Computed values

* low quartz (SiO2): r²SCAN elastic stiffness coefficient c33 107.4 GPa, elastic stiffness coefficient c44 59.43 GPa, polycrystalline Poisson's ratio ν (Hill average) 0.082, longitudinal sound speed in the polycrystalline material 6.090 km/s, transverse sound velocity v_t of the polycrystalline aggregate 4.109 km/s, Debye characteristic temperature from elastic data 572.9 K [experiment: C33 105.75 GPa (α-quartz, single crystal, 293 K, ultrasonic), C44 57.9 GPa (quartz, single crystal, 293 K), Poisson's ratio 0.08 (α-quartz, isotropic average), longitudinal speed of sound 5760 m/s (quartz, single crystal, thickness oscillation of piezoelectric plate), transverse speed of sound 4.09 km/s (295 K, Voigt-Reuss-Hill average of measured elastic constants), Debye temperature 572 K (alpha-quartz, single crystal, 298 K, from elastic constants)]